trigonal SrZnO2 (space group P3_121) was studied in SevenNet-l3i5 (machine-learned potential), where its volume per atom equals 16 Å³/atom. As measured, SrZnO2 (Pnma) has a volume of 13.90 Å³/atom (diffraction).

rock-salt ZnSe was studied in HSE03 (remark: without LO-TO splitting), where its highest-frequency Γ mode without LO–TO splitting equals 37 cm⁻¹. When ZnSe (zinc blende, F-43m) is measured, the highest zone-centre phonon is 205 cm⁻¹ (powder, 300 K, Raman scattering).

Within r2SCAN+D3(BJ), orthorhombic CuS2Cl (space group C222_1) is found to have a crystal density of 3.062 g/cm³, a mean nearest-neighbour distance of 2.094 Å, an a-axis lattice constant of 7.957 Å, a unit-cell edge length b of 11.00 Å, a c-axis lattice parameter of 4.043 Å and an average distance between Cu and its 4 nearest neighbours of 2.267 Å.

Within DFT-PBEsol, tetragonal AlB2N2P (space group I-4m2) is found to have an aggregate shear-wave velocity VS of 7.197 km s⁻¹ and a Debye characteristic temperature from elastic data of 1124 K.